Computed values

crystal & space group & system & theory & remark & result & experimental value \\
\hline
Fe4Co2PtNi & Amm2 & uniaxial [100] strain of -3.6%, laterally clamped & DFT (PBE) & - & density of states within about 0.2 eV of the Fermi level 0.726 states/eV per atom; spin polarisation near the Fermi level -56.50 %; largest spin moment on one atom 2.725 μB & - \\
Ga7AlSb8 & P-4m2 & - & PET-OMat-S (machine-learned potential) & - & shear modulus (Hill average) 29.63 GPa; Young's modulus (Hill average) 73.18 GPa; elastic constant C11 90.56 GPa; elastic constant C12 15.75 GPa; elastic constant C13 32.05 GPa; elastic constant C33 73.52 GPa & - \\
Sb2Te3 & R-3m & +2% biaxial strain in the (0001) plane & hybrid DFT (HSE06) & - & theoretical band gap 0.00 eV & unstrained Sb2Te3 (rhombohedral, R-3m): band gap 0.3 eV \\
alpha-nickel(II) sulfide & - & biaxial ε_∥ = +2%, (0001) plane & MACE-MPA-0 (machine-learned potential) & - & volume 13.8 Å³ per atom & unstrained NiS (P63/mmc): volume 13.71 Å³/atom (300 K, diffraction) \\
WC-type VN & P-6m2 & - & DFT (PBEsol) & - & mean Fermi velocity 2.532 10⁵ m/s & - \\
BaAgFeAs2 & F222 & - & PET-OMat-S (machine-learned potential) & - & bulk modulus 44 GPa & - \\
palladium oxide (PdO) & P63mc & - & DFT (PBEsol) & doubtful: a missing or small moment may come from starting with too little spin, or none & energy relative to the P42/mmc structure 469.1 meV/atom & - \\
Si11C & Pm & +0.5% biaxial strain in the (001) plane & DFT (LDA) & - & theoretical band gap 0.00 eV & - \\
cuprite cuprous oxide & - & +2.4% equibiaxial strain in (001), other strain components zero & DFT (r2SCAN) & - & hole mass (harmonic mean over directions) 0.546 m_e; mean in-plane stress, positive in tension 5.512 GPa & unstrained Cu2O (cuprite, Pn-3m): hole mass 0.7 m_e (single crystal, 1.2 K, magneto-absorption up to 32 T with exciton level fit) \\
FePd3 & P4/mmm & - & vdW-DF2 & not the ground state & density of states within about 0.2 eV of the Fermi level 0.697 states/eV per atom; mean Fermi velocity 4.900 10⁵ m/s; spin polarisation near the Fermi level -47.19 %; largest spin moment on one atom 3.006 μB & FePd3 (Cu3Au type, Pm-3m): ordered moment 2.73 μB (for Fe, 300 K, neutron diffraction and magnetization) \\
Bi2TiFeO6 & Amm2 & - & DFT (LDA) & - & net magnetic moment 0.40 μB per atom & - \\
CoRuAl2 & P4/mmm & - & DFT (PBEsol) & - & volume 12.3 Å³ per atom & - \\
Ga3PAsSb & P3m1 & - & SevenNet-l3i5 (machine-learned potential) & - & lowest optical phonon at the zone centre (negative if imaginary) 51.13 cm⁻¹ & - \\
Zn2AsI & P-6m2 & under 0.5 GPa & DFT (r2SCAN) & - & volume 22.4 Å³ per atom & - \\
MgSnZn2O4 & P-42m & -1.6% uniaxial strain along [001] & DFT (PBE) & - & mean transverse strain 0.646 % & - \\
Ge3Si & P3m1 & - & DFT (PBE) & - & formation energy 0.03 eV per atom & - \\